Compound; Symmetry; Theory; Remark; ΔEf [eV per atom]; expt.
BaAuSn; P63/mmc; r2SCAN+rVV10; -; -0.77; -
LuNbSi; P4/nmm; PET-OMat-S (machine-learned potential); -; -0.63; -
ZrPt6Al; P4/mmm; HSE06; doubtful: it includes the strain energy of another functional's geometry; -1.05; -
HgBe4SSe4; R3m; r2SCAN+rVV10; -; -0.77; -
TiCu; Cmmm; optB88-vdW; -; -0.08; TiCu (P4/nmm): formation enthalpy -19.2 kJ/mol (powder, high-temperature calorimetry)
VTiSi2C4; P3m1; BLYP; -; -0.19; -
Ba2Au3Si; Pmm2; BLYP; -; -0.77; -
AuAg4In3; P-6m2; r²SCAN; -; 0.04; -
IrRhIn2; P4/mmm; SevenNet-0 (machine-learned potential); -; -0.27; -
BeHg6Se5Te2; R3m; HSE06; -; -0.32; -
Mg2RhAl3; R-3m; PET-MAD-S 1.6 (machine-learned potential); -; -0.46; -
Mn2FeSn3; Cmmm; PBEsol; -; -0.06; -
MgCdZn3S5; R3m; SG4; -; -0.80; -
MgTl2Te4; R-3m; rVV10; -; -0.23; -
InGa5N6; P3m1; PBEsol+D3(BJ); doubtful: it includes the strain energy of another functional's geometry; -0.67; -
CdHg2STe2; C222; HSE06; -; -0.24; -
NiSi2; Fm-3m; GAM; -; -0.51; formation enthalpy -87 kJ/mol
Ti2Al; P63/mmc; PET-OMAD-S (machine-learned potential); -; -0.30; -
KGaAsH; P3m1; r²SCAN; -; -0.50; -
CsRb3Te4; Pm; PET-OMAD-S (machine-learned potential); -; -0.82; -
TiPdCu2; Pmmn; MACE-MPA-0 (machine-learned potential); -; -0.31; -
Ba2MgS3; P-3m1; r²SCAN; -; -2.05; -
Cs2K3LiF6; C2; MS0; doubtful: it includes the strain energy of another functional's geometry; -2.70; -
CmNi2; Fd-3m; optB86b-vdW; "not the ground state; doubtful: it includes the strain energy of another functional's geometry"; -0.46; -
Ag2HgGeS2Te2; Fmm2; LAK; doubtful: it includes the strain energy of another functional's geometry; -0.19; -
AgPdAl2; Fm-3m; RPA@r2SCAN; -; -0.43; -
Au8OF6; R-3; r²SCAN; -; -0.40; -
Hf3S5Te; P3m1; SevenNet-0 (machine-learned potential); doubtful: it includes the strain energy of another functional's geometry; -1.44; -
Mg2PtPd; I4/mmm; r²SCAN; -; -0.83; -
Y2ScAlO6; C2/m; LDA; -; -3.99; -
TiMoCSi; Pmm2; PBEsol; -; -0.25; -
D019 WIr3; P63/mmc; LAK; doubtful: it includes the strain energy of another functional's geometry; -0.35; -